Calculations on a cadmium dopant on a gallium site (site 1 of 3) in AlGa2P3 [C222, no. 21] (1 in every 8 substituted) with DFT-PBE (remark: doubtful) yield a total magnetic moment per cell of 0.174 Bohr magnetons and a highest spin moment of any atom of 0.017 Bohr magnetons.

Calculations on a (100)-oriented surface of rutile (TiO2) (film 7.0 angstroms in thickness) with WC (remark: doubtful: it includes the strain energy of another functional's geometry) yield a surface energy γ of 0.98 J/m2. Experimentally, TiO2 (rutile, P42/mnm) has a mean surface energy of 2.2 J/m² (calorimetry).

Calculations on a niobium dopant on a titanium site in tausonite (TiSrO3) (1 in every 8 substituted) with DFT (r2SCAN) yield a unit cell dimension a of 3.930 Å, an average distance from the dopant site to its 6 nearest neighbors of 1.971 Å and a relative variation of the volume per atom of 1.313 %.

With DFT-PBE, we obtain for a (001)-oriented surface of Zn2MgO3 [Immm, no. 71] (film 18.0 angstroms in thickness) a surface energy γ of 1.81 J/m2.

With rev-vdW-DF2, we obtain for an isolated sheet of SnSb2Te4 [R-3m, no. 166] (number of layers: 2) (remark: doubtful) a cleavage energy E_cl of 0.38 J/m2.

Calculations on a magnesium dopant on a lithium site (next to 4 As, 4 Fe and 1 P) in Fe2Li2PAs [P4mm, no. 99] (12.5% Mg doping) with DFT-PBEsol yield a density of states within about 0.4 eV of the Fermi energy of 0.520 states/eV per atom.

With PBE+D3(BJ), we obtain for I substituting for S (site 2 of 4) in W3S4Se2 [P3m1] (1 in 16) a unit cell dimension a of 3.204 Å, a c-axis length of 18.77 Å, an average distance from the dopant site to its 3 nearest neighbors of 2.799 Å and a relative variation of the volume per atom of 2.133 %.

With rVV10, we obtain for a sheet of PbSiCTe [R3m] (2 layers) a computed energy gap of 0.25 eV.

Calculations on a manganese dopant on a cadmium site in hexagonal CdS (5.56% Mn doping) with DFT (LDA) yield a total magnetic moment per cell of 5.001 Bohr magnetons and a highest spin moment of any atom of 4.065 Bohr magnetons.

Calculations on a carbon dopant on a nitrogen site (site 5 of 6) in LaBN2 [P-1, no. 2] (1 in every 12 substituted) with DFT-PBEsol yield a unit cell dimension a of 6.527 Å, a lattice parameter b of 6.886 Å, a c-axis length of 7.780 Å, a mean dopant–nearest-neighbour distance of 1.512 Å and a relative variation of the volume per atom of 0.798 %.

Calculations on a neutral C vacancy (site 6 of 6) in TaSiC2 [P3m1] (36-atom cell) with DFT-PBEsol yield an average outward movement of the atoms coordinating the defect site of -0.058 Å and a maximum change in position of a host atom of 0.401 Å.

Calculations on a neutral missing sulfur atom (site 6 of 8) in MoW2SnS8 [P3m1, no. 156] (36-atom host supercell) with GFN1-xTB (tight binding) yield a density of states within about 0.4 eV of the Fermi energy of 0.162 states/eV per atom.

With GFN1-xTB (tight binding), we obtain for Bi substituting for Mo in a sheet of NbMoS4 (under -1% of biaxial strain in its plane, 16.7% Bi) a density of states within about 0.4 eV of the Fermi energy of 0.469 states/eV per atom.

Calculations on the (110) surface of chalcopyrite CuGaSe2 [I-42d] (4.0 Å film) with hybrid DFT (HSE06) yield an electron affinity χ of 3.36 eV. When CuGaSe2 (I-42d) is measured, the electron affinity is 4 eV.

With DFT-PBE, we obtain for a neutral tungsten-on-aluminum antisite in Al12W [Im-3, no. 204] (26-atom host supercell) a density of states within about 0.4 eV of the Fermi energy of 0.387 states/eV per atom.

With PW91, we obtain for an isolated sheet of 3R-MoSe2 [R3m, no. 160] (number of layers: 2) (remark: doubtful) an ionization potential of 5.03 eV.

Calculations on the (101) surface of theta-Al2Cu [I4/mcm] (5.6 Å film) with optB88-vdW yield an E_vac − E_F of 4.50 eV.

Calculations on AlGaO3 [R-3, no. 148] with PBE+D3(BJ) yield a formation enthalpy of -2.46 eV atom⁻¹.

With PBEsol+D3, we obtain for a barium dopant on a lanthanum site (site 2 of 2) in AuLa4LiO8 [Cmmm, no. 65] (1 in every 8 substituted) (remark: doubtful) a total magnetic moment per cell of 0.934 Bohr magnetons.

Calculations on ZrHfCs4I7Br5 [P1, no. 1] with PET-OMat-S+D3(BJ) (machine-learned potential) yield a V/N of 40.6 A^3/atom.

Calculations on In3PAs2 [P3m1, no. 156] with hybrid DFT (HSE06) yield a computed direct band gap of 0.478 eV. Measurements on In3PAs2 (alloy, F-43m) find a band gap of 0.7 eV (0 K, transmission edge and photoluminescence).

Calculations on Al8P3As2Sb3 [Pm, no. 6] with DFT (r2SCAN) yield a density of 3.529 g/cc, a mean nearest-neighbour distance of 2.441 Å, a unit cell dimension a of 7.076 Å, a lattice parameter b of 8.188 Å, a c-axis length of 7.091 Å and a lattice angle β of the conventional cell of 109.3 °.

With HSE03, we obtain for chalcopyrite CuInSe2 [I-42d] a computed direct band gap of 0.573 eV. Experimentally, it has a band gap of 1.02 eV (chalcopyrite).

With hybrid DFT (HSE06), we obtain for a (010)-oriented surface of Ge2Sc2SeTe4 [Cm, no. 8] (film 11.5 angstroms in thickness) an ionization potential of 5.33 eV.

With hybrid DFT (HSE06), we obtain for a (0001)-oriented surface of β-Si3N4 (film 5.8 angstroms in thickness) a computed direct band gap of 3.611 eV. As measured, bulk Si3N4 (γ, spinel, Fd-3m) has a band gap of 5.05 eV.

With DFT-PBE, we obtain for a (100)-oriented surface of AuCoAs2S2 [P21, no. 4] (film 11.8 angstroms in thickness) a mean nearest-neighbour distance of 2.341 Å, a film thickness t from the outermost nuclear positions of 10.26 Å and a shortest interatomic contact of 2.199 Å.

With RPBE, we obtain for a neutral missing copper atom (site 2 of 2) in SnCu2MgTe4 [I-4, no. 82] (32-atom host supercell) a computed energy gap between occupied and unoccupied states of 0.000 eV.

Calculations on a cadmium dopant on a gallium site (site 2 of 4) in Ga4N3P [P3m1, no. 156] (1 in every 16 substituted) with DFT (r2SCAN) yield a density of states within about 0.4 eV of the Fermi energy of 0.049 states/eV per atom.

With HSE06@PBE, we obtain for a neutral germanium-on-silicon antisite (site 4 of 5) in GeSi5N8 [Pm, no. 6] (28-atom host supercell) a computed widest DOS gap near the Fermi level E_F of 5.500 eV and a computed energy gap between occupied and unoccupied states of 5.500 eV.

Calculations on a neutral lithium-on-sulfur antisite in Li2S [Immm, no. 71] (biaxially strained by +3.6% in the (110) plane, cell of 24 atoms) with DFT-PBE yield an average outward movement of the atoms coordinating the defect site of 0.172 Å and a maximum change in position of a host atom of 0.186 Å.

With DFT-PBE, we obtain for Co5Ti [R32, no. 155] (remark: doubtful) a density of states within about 0.4 eV of the Fermi energy of 1.117 states/eV per atom, a spin polarization near the Fermi level of -38.75 %, a highest spin moment of any atom of 1.272 Bohr magnetons, a directionally averaged bare plasma frequency of 3.655 eV, an intraband plasma energy for polarisation parallel to the basal plane of 3.710 eV and a c-axis Drude plasma frequency of 3.543 eV.

Calculations on the (11-20) surface of Mg2Zn2S3Se [P3m1] (7.9 Å film) with DFT (r2SCAN) yield a surface energy γ of 0.53 J/m2.